{"compound": "rhombohedral scandium(III) sulfide", "space_group": "R3̄c", "system": "biaxial ε∥ = +0.8%, (112̄0) plane", "method": "LDA", "cell volume per atom [Å^3/atom]": 20.2}
{"compound": "monoclinic Ca₆S₅", "space_group": "C2/m", "method": "r²SCAN+D4", "cell volume per atom [Å^3/atom]": 24.7}
{"compound": "cubic CaAlF₆", "space_group": "Fm3̄m", "method": "HSE06", "remark": "without LO-TO splitting", "highest Γ-point phonon frequency [cm⁻¹]": 586}
{"compound": "Ga2B5N6P", "space_group": "R3m", "method": "PBEsol", "bulk modulus B [GPa]": 250}
{"compound": "In2B2N3As", "space_group": "Pmm2", "method": "r2SCAN", "calculated band gap [eV]": 0.00}
{"compound": "monoclinic YSc₂Al₂N₅", "space_group": "Cm", "method": "r²SCAN+D3(BJ)", "remark": "doubtful: it includes the strain energy of another functional's geometry", "E_f [eV per atom]": -1.73}
{"compound": "tetragonal Rb₅NaSOTe", "space_group": "P4mm", "method": "SevenNet-l3i5 (machine-learned potential)", "G_VRH [GPa]": 4.59, "VRH Young's modulus [GPa]": 12.38, "maximum zone-centre vibrational frequency of the computational cell [cm⁻¹]": 379.6, "mixing energy relative to Rb₅NaO₂Te and Rb₅NaS₂Te in the P4/mmm structure [meV per atom]": 9.922, "Poisson's ratio (Voigt–Reuss–Hill average)": 0.349}
{"compound": "monoclinic diiron boride", "space_group": "C2/m", "method": "r2SCAN", "DOS near EF (about ±0.2 eV) [states/eV per atom]": 0.453, "near-EF spin polarization [%]": -37.47, "largest atomic spin magnetic moment [μB]": 2.463, "measured": "Fe2B (tetragonal CuAl2-type, I4/mcm): ordered moment = 1.9 μB (for Fe)"}